DFT results

Calculations on ZrCoSi [Pnma, no. 62] with PBE yield an a of 6.474 Å, a b-axis lattice constant of 3.859 Å and a c of 7.123 Å.
Calculations on NbSe2F [Amm2] with PBEsol yield an a of 4.114 Å, a b-axis lattice constant of 9.912 Å, a c of 10.45 Å, a calculated density of 4.206 g/cm3, an average nearest-neighbor distance ⟨d_NN⟩ of 2.231 Å and a minimum first-shell coordination distance d_min of Se of 2.355 Å.
With PBE, we obtain for Mg4ZnO5 [R-3m] an a of 3.021 Å, a c of 36.93 Å, a calculated density of 4.140 g/cm3 and an average nearest-neighbor distance ⟨d_NN⟩ of 2.128 Å.
Calculations on ordered W0.75Mo0.25O3 [Pmm2, no. 25] (uniaxial [010] strain of +3%) with PBEsol yield an a of 5.223 Å, a b-axis lattice constant of 10.92 Å, a c of 3.929 Å, a calculated density of 6.220 g/cm3, an average nearest-neighbor distance ⟨d_NN⟩ of 1.826 Å and a minimum first-shell coordination distance d_min of O of 1.717 Å.
With PBE+D3(BJ), we obtain for NbMoS2Se2 [P3m1] an a of 3.286 Å, a c of 12.30 Å, a calculated density of 5.930 g/cm3, an average nearest-neighbor distance ⟨d_NN⟩ of 2.475 Å, a minimum first-shell coordination distance d_min of Se of 2.539 Å and a longest Se bond length in the first coordination shell of 2.584 Å.
With PBEsol, we obtain for B2 PdIn (under 3 GPa pressure) an a of 3.226 Å, a calculated density of 10.94 g/cm3, an average nearest-neighbor distance ⟨d_NN⟩ of 2.794 Å, a minimum first-shell coordination distance d_min of Pd of 2.794 Å, a longest Pd bond length in the first coordination shell of 2.794 Å and a volume change of -2.036 %. Measurements on PdIn (Pm-3m) at ambient pressure find a = 3.243 Å.
With PBE, we obtain for LiNi2Si3 [I41/amd, no. 141] an a of 3.564 Å and a c of 22.05 Å.
Calculations on Ni4AuCuSn2 [R-3m, no. 166] ((10-10) biaxial strain, ε = -3.6%) with PBE yield an a of 4.481 Å, a c of 20.57 Å, a calculated density of 10.88 g/cm3, an average nearest-neighbor distance ⟨d_NN⟩ of 2.520 Å, a minimum first-shell coordination distance d_min of Au of 2.616 Å and a longest Au bond length in the first coordination shell of 3.305 Å.
With PBEsol, we obtain for NaMgVO4 [Cmcm, no. 63] an a of 5.596 Å, a b-axis lattice constant of 8.802 Å, a c of 6.751 Å, a calculated density of 3.241 g/cm3, an average nearest-neighbor distance ⟨d_NN⟩ of 1.825 Å and a minimum first-shell coordination distance d_min of V of 1.681 Å.
Calculations on Zr2VRu3Si3 [Amm2] with PBEsol yield an a of 3.634 Å, a b-axis lattice constant of 11.11 Å, a c of 6.621 Å, a calculated density of 7.714 g/cm3 and an average nearest-neighbor distance ⟨d_NN⟩ of 2.507 Å.
With rev-vdW-DF2, we obtain for Zr2TiMoS8 [P2/m, no. 10] (uniaxial [100] strain of -1%) an a of 5.959 Å, a b-axis lattice constant of 3.471 Å, a c of 11.52 Å, a calculated density of 4.061 g/cm3, an average nearest-neighbor distance ⟨d_NN⟩ of 2.460 Å and a minimum first-shell coordination distance d_min of Mo of 2.455 Å.
Calculations on SrSnSe2 [R-3m, no. 166] with PBE yield an a of 4.390 Å, a c of 21.58 Å, a calculated density of 5.040 g/cm3 and an average nearest-neighbor distance ⟨d_NN⟩ of 3.097 Å.
Calculations on Fe3Pt2Ni3 [Pmmm, no. 47] ((010) biaxial strain, ε = -1%) with PBEsol yield an a of 3.596 Å, a b-axis lattice constant of 3.703 Å, a c of 7.158 Å, a calculated density of 12.78 g/cm3, an average nearest-neighbor distance ⟨d_NN⟩ of 2.535 Å and a minimum first-shell coordination distance d_min of Pt of 2.530 Å.
With r²SCAN, we obtain for Zr2InN2 [I4/mmm, no. 139] (under 2 GPa pressure) an a of 3.903 Å, a c of 10.70 Å, a calculated density of 6.628 g/cm3, an average nearest-neighbor distance ⟨d_NN⟩ of 2.374 Å and a ⟨d⟩ from the In site to its 22 NNs of 3.433 Å.
With r²SCAN+rVV10, we obtain for Ge2BiGaTe5 [P3m1, no. 156] an a of 4.160 Å, a c of 17.45 Å, a calculated density of 6.742 g/cm3 and an average nearest-neighbor distance ⟨d_NN⟩ of 2.873 Å.
With rev-vdW-DF2, we obtain for SnO [Cmc21, no. 36] (under 4 GPa pressure) an a of 4.619 Å, a b-axis lattice constant of 4.832 Å, a c of 11.49 Å, a calculated density of 6.978 g/cm3, an average nearest-neighbor distance ⟨d_NN⟩ of 2.151 Å and a minimum first-shell coordination distance d_min of O of 2.151 Å. When SnO (Cmc21) is measured, a = 5, b = 5.72, c = 11.12 Å (diffraction, on the paper's own axes). When SnO (tetragonal, P4/nmm) at ambient pressure is measured, the density is 6.45 g/cm³ (298 K).
Calculations on Li2TaNbO6 [R3] (+1.5% uniaxial strain along [1-100]) with PBEsol yield an a of 5.192 Å, a c of 13.74 Å, a calculated density of 6.010 g/cm3, an average nearest-neighbor distance ⟨d_NN⟩ of 1.932 Å, a minimum first-shell coordination distance d_min of Li of 2.038 Å and a longest Li bond length in the first coordination shell of 2.305 Å.
Calculations on Bi2InSbTe6 [R3m, no. 160] ((0001) biaxial strain, ε = -2.4%) with PBE+D3(BJ) yield an a of 4.223 Å, a c of 61.12 Å, a calculated density of 7.496 g/cm3, an average nearest-neighbor distance ⟨d_NN⟩ of 3.019 Å, a minimum first-shell coordination distance d_min of Te of 2.890 Å and a longest Te bond length in the first coordination shell of 3.230 Å.
Calculations on TiTaCAl [R3m, no. 160] with PBE yield an a of 3.067 Å, a c of 21.10 Å, a calculated density of 7.761 g/cm3, an average nearest-neighbor distance ⟨d_NN⟩ of 2.325 Å, a minimum first-shell coordination distance d_min of C of 2.108 Å and a longest C bond length in the first coordination shell of 2.183 Å.
With PBE+D3(BJ), we obtain for TaSn2S3Se3 [P3m1] (at 0.5 GPa) an a of 3.619 Å, a c of 17.61 Å, a calculated density of 6.247 g/cm3, an average nearest-neighbor distance ⟨d_NN⟩ of 2.599 Å, a minimum first-shell coordination distance d_min of Ta of 2.624 Å and a longest Ta bond length in the first coordination shell of 2.626 Å.
With PBE, we obtain for NdCo4Ga [P6/mmm, no. 191] an a of 8.719 Å and a c of 4.018 Å.
With PBE, we obtain for TiNb2TaO8 [Pm, no. 6] ((010) biaxial strain, ε = +1.2%) an a of 4.920 Å, a b-axis lattice constant of 2.946 Å, a c of 9.862 Å, a calculated density of 6.305 g/cm3, an average nearest-neighbor distance ⟨d_NN⟩ of 1.991 Å and a minimum first-shell coordination distance d_min of O of 1.931 Å.
With PBE, we obtain for Nb8C3N5 [Pmmm] (+0.5% biaxial strain in the (001) plane) an a of 3.151 Å, a b-axis lattice constant of 4.447 Å, a c of 12.62 Å, a calculated density of 7.975 g/cm3, an average nearest-neighbor distance ⟨d_NN⟩ of 2.200 Å and a minimum first-shell coordination distance d_min of Nb of 2.155 Å.
With PBEsol, we obtain for CsPbCl3 [R3m, no. 160] an a of 7.938 Å, a c of 9.724 Å, a calculated density of 4.192 g/cm3, an average nearest-neighbor distance ⟨d_NN⟩ of 3.027 Å, a minimum first-shell coordination distance d_min of Cs of 3.910 Å and a longest Cs bond length in the first coordination shell of 4.029 Å. In the lab, CsPbCl3 (cubic perovskite, Pm-3m) shows a density of 4.168 g/cm³ (323 K, X-ray).